DFT results

Q: What does r²SCAN0 give for Zn₂MgS₃ (Cmc2₁, no. 36)?
A: The calculated maximum bandgap in the neighbourhood of the Fermi energy is 4.915 eV and the calculated E_gap (HOMO-LUMO) is 4.915 eV.

Q: What does r²SCANh give for a neutral Al-on-Ga antisite in MgGaAlO4 (C2/m) (42-atom cell)?
A: The calculated maximum bandgap in the neighbourhood of the Fermi energy is 5.637 eV and the calculated E_gap (HOMO-LUMO) is 5.637 eV.

Task: estimate the TASK result for Al₂GaInSb₄ (I-4, no. 82).
Answer: calculated maximum bandgap in the neighbourhood of the Fermi energy 1.444 eV and calculated E_gap (HOMO-LUMO) 1.444 eV

Task: estimate the MS1 result for neutral oxygen in an interstitial position (Oᵢ) in Ga₃N₂P (R3, no. 146) (24-atom simulation cell).
Answer: calculated maximum bandgap in the neighbourhood of the Fermi energy 0.687 eV and calculated E_gap (HOMO-LUMO) 0.687 eV

Q: What does SOGGA give for a neutral vacancy on the rubidium sublattice (V_{Rb}) in ZnMgRb₂F₆ (P4/mmm, no. 123) (30-atom simulation cell)?
A: The calculated maximum bandgap in the neighbourhood of the Fermi energy is 5.361 eV and the calculated E_gap (HOMO-LUMO) is 0.000 eV.

Q: What does PBE0 give for RaSrBr4 (R-3m)?
A: The calculated maximum bandgap in the neighbourhood of the Fermi energy is 5.917 eV and the calculated E_gap (HOMO-LUMO) is 5.917 eV.

Task: estimate the RS-DDH result for antimony-site bismuth (Bi_{Sb}) in Y₃SbO₇ (Cmcm, no. 63) (sublattice concentration 1/4).
Answer: calculated maximum bandgap in the neighbourhood of the Fermi energy 4.431 eV and calculated E_gap (HOMO-LUMO) 4.431 eV

Q: What does GW (G₀W₀@r²SCAN) give for gallium-site boron (B_{Ga}) (site 4 of 4) in Al₃Ga₄N₇ (Cm, no. 8) (sublattice concentration 1/8)?
A: The calculated maximum bandgap in the neighbourhood of the Fermi energy is 4.490 eV and the calculated E_gap (HOMO-LUMO) is 4.490 eV.

Q: What does HSE03 give for vanadium-site molybdenum (Mo_{V}) (site 1 of 4) in V₂O₃F₃ (P1, no. 1) (sublattice concentration 1/12) (remark: doubtful)?
A: The calculated maximum bandgap in the neighbourhood of the Fermi energy is 2.506 eV.

As measured, Bi2Te2Se (R-3m) has a band gap of 0.3 eV (n-type).
Q: What does evGW@r²SCAN give for bismuth-site arsenic (As_{Bi}) in tetradymite-type Bi₂Te₂Se (sublattice concentration 1/14)?
A: The calculated maximum bandgap in the neighbourhood of the Fermi energy is 0.643 eV and the calculated E_gap (HOMO-LUMO) is 0.643 eV.

Task: estimate the LDA result for Ti substituting for In (site 1 of 4) in In4Al3PAs6 (R3m) (1 in 12) (remark: doubtful).
Answer: calculated maximum bandgap in the neighbourhood of the Fermi energy 0.230 eV

In the lab, CuCsBr3 (C2221) shows a band gap of 1.8 eV (orthorhombic, face-sharing octahedral dimers, powder, 300 K, diffuse reflectance UV-Vis).
Task: estimate the HSE06 result for CuCsBr₃ (C222₁, no. 20) (remark: doubtful: a missing or small moment may come from starting with too little spin, or none).
Answer: calculated maximum bandgap in the neighbourhood of the Fermi energy 3.423 eV and calculated E_gap (HOMO-LUMO) 0.558 eV